cubic HgS (No. 216), keeping the HgSe lattice
functional: Stillinger-Weber (force field)
compression modulus: 46 GPa
measured: HgS (P3221): bulk modulus 19.4 GPa (powder, high-pressure X-ray diffraction to 20 GPa)

RbAgO (I4/mmm)
functional: GGA-PBEsol
volume: 23.9 A^3/atom
measured: volume 23.74 Å³/atom (diffraction)

rhombohedral RhPt (No. 166), under +2.4% shear between [11̄00] and [112̄0]
functional: GGA-PBE
remark: without LO-TO splitting
ω_max(Γ): 219 1/cm

rhombohedral Ge₅SnN₈ (No. 166)
functional: mBJ
remark: doubtful
hole eff. mass (directional harmonic avg.): 0.953 m_0

GaBP2 (P-4m2), on the lattice of AlBP2
functional: HSEsol
theoretical energy gap: 0.97 eV

BiVS2Se2 (P3m1)
functional: LDA
density of electronic states g(E) within roughly 0.2 eV on either side of the Fermi level: 0.683 states/eV per atom
spin polarization near EF: -28.70 %
largest local magnetic moment (spin contribution): 0.605 Bohr magnetons

monoclinic Mg₃Mn₉O₁₆ (No. 5)
functional: PBE+U
volume: 11.4 A^3/atom

AuAgZn2 (Fm-3m)
functional: PET-MAD-S 1.6 (machine-learned potential)
volume: 15.6 A^3/atom
measured: volume 15.60 Å³/atom (diffraction)

cubic Cd₃HgSe₄ (No. 215)
functional: GGA-PBEsol
lattice constant a: 6.092 Å
ρ: 6.271 g/cm3
average nearest-neighbor distance: 2.634 Å

tetragonal RbN₂ (No. 139), +0.75% isotropic strain within the (100) plane
functional: LDA
volume: 19.5 A^3/atom

L12 AuCu₃, (001) biaxial strain, ε∥ = +1.6%, ε⊥ = 0
functional: BLYP
density of electronic states g(E) within roughly 0.2 eV on either side of the Fermi level: 0.298 states/eV per atom
ΔE vs. the undeformed cell: 5.768 meV/atom
direction-averaged in-plane stress σip (positive for tension): 3.894 GPa

rhombohedral Lu₂Se₃ (No. 167)
functional: r²SCAN
electron effective mass m*: 0.76 m_0

monoclinic Mo₃Mn₃Sn₂ (No. 6)
functional: GGA-PBE
density of electronic states g(E) within roughly 0.2 eV on either side of the Fermi level: 0.820 states/eV per atom

orthorhombic CdSnCu₂O₄ (No. 44)
functional: MACE-MPA-0 (machine-learned potential)
remark: not the ground state
lowest optical phonon frequency at Γ (imaginary shown as negative): 44.56 1/cm

trigonal CaZnSSe (No. 156)
functional: GGA-PBE
electron effective mass m*: 0.21 m_0

orthorhombic MgPbF₄ (No. 31)
functional: rev-vdW-DF2
volume: 13.1 A^3/atom

orthorhombic HfTaSi₄ (No. 38), keeping the TiTaSi₄ lattice
functional: r²SCAN
theoretical energy gap: 0.00 eV

cubic VFeSb
functional: PBE+U
remark: without LO-TO splitting
ω_max(Γ): 269 1/cm

orthorhombic Pt₃NiCu₈ (No. 47), uniaxial strain ε = +1.5% along [100]
functional: EAM (force field)
ΔE vs. the undeformed cell: 0.622 meV/atom
uniaxial stress (+ tensile, − compressive): 1.133 GPa

tetragonal PbCaHf₂O₆ (No. 123), at p = 3 GPa
functional: PBE0
theoretical minimum vertical band gap: 5.367 eV

orthorhombic CoPtB (No. 69)
functional: r²SCAN
remark: doubtful: it includes the strain energy of another functional's geometry
formation energy per atom: 0.01 eV/atom

orthorhombic Li₈Eu₇Sn₁₀ (No. 65)
functional: PBE+U
lattice constant a: 7.607 Å
lattice parameter b: 36.75 Å
unit-cell parameter c: 4.850 Å

hexagonal ZrNiAl (No. 189), (112̄0) biaxial strain, ε∥ = +2%, ε⊥ = 0
functional: PET-MAD-S 1.6 (machine-learned potential)
ΔE vs. the undeformed cell: 11.44 meV/atom
direction-averaged in-plane stress σip (positive for tension): 5.581 GPa

orthorhombic Hf₄TiC₅ (No. 71), (100) biaxial strain, ε∥ = +1.6%, ε⊥ = 0
functional: r²SCAN
average nearest-neighbor distance: 2.297 Å
shortest Hf–neighbor distance in the first coordination shell: 2.289 Å
largest Hf–ligand distance in the first coordination shell: 2.336 Å

tetragonal La₂FeAlO₆ (No. 123), at p = 6 GPa
functional: GGA-PBE
remark: doubtful
largest local magnetic moment (spin contribution): 2.082 Bohr magnetons

HfNiSi4 (R-3m)
functional: MACE-MPA-0 (machine-learned potential)
volume: 15.5 A^3/atom

Fe2CoZn7O10 (P1)
functional: PBE+U
total magnetic moment per atom: 0.15 μB per atom

CsKTeCl6 (F-43m)
functional: GGA-PBE
volume: 32.7 A^3/atom

57R-SiC (No. 160)
functional: r²SCAN
theoretical energy gap: 2.22 eV
measured: SiC (4H, P63mc): band gap 3.26 eV (below 5 K)

RbErFe4As4 (Cmmm)
functional: GGA-PBE
volume: 17.7 A^3/atom

AlB2-type HfB2 (P6/mmm), -3% uniaxial strain along [0001]
functional: GGA-PBEsol
density of electronic states g(E) within roughly 0.2 eV on either side of the Fermi level: 0.098 states/eV per atom
ΔE vs. the undeformed cell: 12.14 meV/atom
uniaxial stress (+ tensile, − compressive): -13.23 GPa

layered LiTiO₂, uniaxially strained by +1.6% along [11̄00], zero transverse strain
functional: GGA-PBEsol
average nearest-neighbor distance: 2.060 Å
shortest O–neighbor distance in the first coordination shell: 2.045 Å
largest O–ligand distance in the first coordination shell: 2.133 Å